First-principles data

[DFT-PBEsol] Mg4GeSiO8 (F-43m): lowest optical phonon at the zone centre (negative if imaginary) = 198.9 cm⁻¹, mean electronic relative permittivity = 3.212, long-wavelength refractive index (mean over directions) = 1.792, birefringence (extraordinary less ordinary index) = 0.000
[DFT-PBE] SnGeO4 (P21/c), +1.6% biaxial strain in the (001) plane: energy relative to the unstrained cell = 5.819 meV/atom, mean in-plane stress, positive in tension = 5.417 GPa
[PET-OMAD-S (machine-learned potential)] cubic gallium nitride, +1% biaxial strain in the (110) plane: volume = 12 Å³ per atom [measured: unstrained GaN (P63mc): volume 11.52 Å³/atom (diffraction)]
[rigid-ion Morse (force field)] ZnMgO2 (Pmc21), +3% uniaxial strain along [100]: lowest optical phonon at the zone centre (negative if imaginary) = 104.1 cm⁻¹
[DFT (r2SCAN)] ZnLi (R-3m): density of states within about 0.2 eV of the Fermi level = 0.311 states/eV per atom
[DFT-PBE] ZrHfCN (P-6m2), -1% biaxial strain in the (0001) plane: strain normal to the (0001) plane = 0.388 %
[PET-OMat-S+D3(BJ) (machine-learned potential)] NbTaP2 (Imm2), +1% biaxial strain in the (100) plane: volume = 16 Å³ per atom
[DFT (LDA)] CuAu-ordered GaInSb2, +1% biaxial strain in the (001) plane: energy relative to the unstrained cell = 1.436 meV/atom, mean in-plane stress, positive in tension = 0.720 GPa